First-principles data

[r2SCAN meta-GGA] Cu2AuIn2 [P3m1], on the lattice of Ni2AuIn2: mean density of states in a window of roughly ±0.2 eV centred on EF = 0.235 states/eV per atom, direction-averaged Drude plasma frequency = 7.042 eV, bare in-plane plasma frequency ωp,ab = 7.525 eV, bare c-axis plasma frequency ωp,c = 5.957 eV, direction-averaged ρλ = 11.98 10⁻¹⁶ Ω m², bulk resistivity × MFP, basal plane = 10.85 10⁻¹⁶ Ω m²
[DFT (PBEsol)] δ′-NbN [P63/mmc], +0.8% uniaxial strain along [0001]: mean density of states in a window of roughly ±0.2 eV centred on EF = 0.204 states/eV per atom, average band velocity magnitude at EF = 4.562 10⁵ m/s, direction-averaged Drude plasma frequency = 3.342 eV, bare in-plane plasma frequency ωp,ab = 3.136 eV, bare c-axis plasma frequency ωp,c = 3.719 eV, direction-averaged ρλ = 21.80 10⁻¹⁶ Ω m²; vs measured: NbN (Fm-3m): plasma energy = 8.89 eV (film, Drude-Lorentz fit to a published dielectric function), plasma energy = 7.17 eV (film, 295 K, Drude-Lorentz fit to published optical spectra), plasma energy = 9.15 eV (film, Drude-Lorentz fit to a published dielectric function)
[vdW-DF-cx] In2B3AsBi4 [R3m, No. 160]: mean density of states in a window of roughly ±0.2 eV centred on EF = 0.373 states/eV per atom
[DFT (PBEsol)] HfPd5 [Cmmm, No. 65], on the lattice of TiPd5: mean density of states in a window of roughly ±0.2 eV centred on EF = 0.424 states/eV per atom